## B1 ScSb, +1% [001] uniaxial strain
DFT-LDA results
density of states within about 0.2 eV of the Fermi energy: 0.188 states/eV per atom
mean Fermi speed: 6.889 10⁵ m/s
elastic strain energy: 1.177 meV atom⁻¹
uniaxial tensile stress (negative in compression): 1.655 GPa

## MgSnO2 [P4mm]
vdW-DF results
effective mass of electrons: 0.36 m₀

## CuGeAlAs2 [Pmmm]
GGA-PBE results
heat of formation: 0.2 eV/atom

## Nb2Hf3N5 [R-3m], under 12 GPa pressure
DFT-LDA results
atomic volume: 10 A^3/atom

## Na2TaNbO6 [C2]
SevenNet-l3i5 (machine-learned potential) results
lowest zone-center optical phonon frequency (negative if imaginary): 54.00 cm⁻¹

## VMo3Te8 [P-6m2], +1.5% (0001) biaxial strain
DFT-LDA results
largest on-site spin moment: 0.880 Bohr magnetons

## VTaO5 [Pm], under 3 GPa pressure
GGA-PBE results
remark: doubtful
effective mass of electrons: 1.01 m₀

## ordered InP0.5As0.5 [I-42d], +1.6% (100) biaxial strain
PET-MAD-S 1.6+D3(BJ) (machine-learned potential) results
elastic strain energy: 3.075 meV atom⁻¹
average in-plane stress (tensile positive): 1.141 GPa

## MoGeSi [Pmc21]
GGA-PBEsol results
density of states within about 0.4 eV of the Fermi energy: 0.125 states/eV per atom

## Cd2ZnTe3 [Imm2], -2% biaxial strain in the (010) plane
PET-MAD-S 1.6 (machine-learned potential) results
remark: without LO-TO splitting
highest optical phonon frequency at Γ: 178 cm⁻¹

## HfS2 [P21/c]
GGA-PBE results
atomic volume: 20 A^3/atom

## Fe10Mo2Tb [Immm]
GGA-PBE results
heat of formation: 0.0 eV/atom

## Ba5Cr2BiO10 [I4/mmm]
PBE+U results
heat of formation: -2.6 eV/atom

## Ru5Nb3MoTi [Pm], +1% [100] uniaxial strain
MACE-MPA-0 (machine-learned potential) results
elastic strain energy: 0.803 meV atom⁻¹
uniaxial tensile stress (negative in compression): 1.598 GPa

## 1T-PtSe2, -1% [1-100] uniaxial strain
PBE+D3(BJ) results
atomic volume: 20 A^3/atom
experimental value: unstrained PtSe2 (P-3m1): volume 20.18 Å³/atom (diffraction)

## L12 Pd3Au [Pm-3m], -1% biaxial strain in the (110) plane
PET-OMAD-S (machine-learned potential) results
atomic volume: 15 A^3/atom